Calculated properties

According to GW (G0W0 from HSE06), rhombohedral perovskite lanthanum aluminium oxide (shear strain of +2.25% between the [1$\bar{1}$00] and [11$\bar{2}$0] directions) has a calculated direct band gap of 5.440 eV. In experiments on unstrained LaAlO3 (R-3c), the band gap is 5.6 eV (single crystal, optical measurement).
According to r2SCAN+D3(BJ), gamma′-gallium monoselenide (under biaxial strain of -4.5% in the (0001) plane) has a volume of 23 Å³/atom. Measurements on unstrained GaSe (P63/mmc) find a volume of 24.24 Å³/atom (diffraction).
According to mTASK, CaGeN [P4/nmm] (+2% uniaxial strain along [001]) has a density of states within about 0.2 eV of the Fermi energy of 0.150 states/eV per atom.
According to rVV10, trigonal HfSeTe [P3m1, #156] (under 3 GPa) has a volume of 26 Å³/atom.
According to r2SCAN, Sc2Ni3Rh3B4 [Cmmm] (remark: doubtful: the cell and its end members may not have kept one structure) has an energy of mixing ΔE$_{mix}$ (reference states: ScRh$_3$B$_2$ and ScNi$_3$B$_2$, both in space group P6/mmm) of 13.93 meV atom⁻¹.
According to HSE06, trigonal TiScN [P3m1, #156] (keeping the ScZrN lattice) has a calculated VBM–CBM gap of 0.0 eV.
According to HSE06, fluorite-type SrCl2 [Fm-3m] has a calculated VBM–CBM gap of 6.5 eV. In the lab, SrCl2 (Fm-3m) shows a band gap of 7.5 eV.
At the LDA level, BiTeS2 [C2] shows a compression modulus of 25 GPa.
According to MACE-MPA-0 (machine-learned potential), orthorhombic RhZnInO$_4$ [Imma, #74] has a volume of 12 Å³/atom.
According to PBE0-1/3, Ba2RhTaO6 [Fm-3m] has a calculated direct band gap of 4.827 eV.
At the PET-MAD-S 1.6 (machine-learned potential) level, trigonal VNb$_2$TaN$_4$ [P3m1, #156] shows a volume of 10 Å³/atom.
At the r2SCAN level, LuCoC2 [Amm2] shows a wavenumber of the lowest-lying optical phonon at the Brillouin zone centre (negative if imaginary) of 171.9 cm-1.
At the HSE06 level, Ag2CuSiTe4 [I-42m] (+1% uniaxial strain along [001]) shows a density of states within about 0.2 eV of the Fermi energy of 0.416 states/eV per atom, a ΔE vs. the undeformed cell of 0.250 meV atom⁻¹ and an applied uniaxial stress (σ > 0 for tension) of 0.303 GPa.
According to PBEsol, orthorhombic Al$_4$CuPtZr$_2$ [Amm2, #38] has a volume of 16 Å³/atom.
At the r2SCAN level, tetragonal MoTiN [P4/nmm, #129] shows a wavenumber of the lowest-lying optical phonon at the Brillouin zone centre (negative if imaginary) of 141.1 cm-1.
According to HSE06, rhombohedral K$_4$STe [R$\bar{3}$m, #166] has an electron effective mass of 0.34 m₀.
At the SCAN+rVV10 level, trigonal In$_2$Cu$_3$Ni [P$\bar{3}$m1, #164] shows a volume of 14 Å³/atom.
At the HSE06 level, trigonal Ge$_2$NiF$_6$ [P$\bar{3}$, #147] shows a calculated VBM–CBM gap of 5.0 eV.
According to r2SCAN, tetragonal TiZrSi [I4/mmm, #139] has a phonon-limited in-plane resistivity ρ$_{ab}$ at 300 K of 38.07 μΩ-cm, a phonon resistivity ρ$_{ph}$ parallel to c at T = 300 K of 40.36 μΩ-cm, an electron-phonon mass enhancement parameter λ of 0.547 and a conduction-electron mean free path at 300 K of 3.324 nm.
At the GFN1-xTB (tight binding) level, monoclinic Si$_3$C$_2$ [Cm, #8] (under biaxial strain of +0.8% in the (001) plane) shows a volume of 13 Å³/atom.
According to r2SCAN-L, tetragonal SnPt$_2$Rh [P4/mmm, #123] (ε_[110] = +1.2%, uniaxial) has a calculated VBM–CBM gap of 0.0 eV.
At the r2SCAN level, rhombohedral platinum trifluoride [R$\bar{3}$c, #167] shows a volume of 14 Å³/atom.
At the PET-OMAD-S (machine-learned potential) level, orthorhombic ZnMg$_3$Se$_2$Te$_2$ [Amm2, #38] shows a volume of 28 Å³/atom.
At the PET-OMAD-S (machine-learned potential) level, A15 Nb3Sn [Pm-3n] shows a ΔE$_f$ of -0.2 eV per atom. When NbSn0.3333 (alloy, Pm-3n) is measured, the formation enthalpy is -21.59 kJ/mol, or -0.1678 eV/atom (298 K, Knudsen effusion mass spectrometry at high temperature).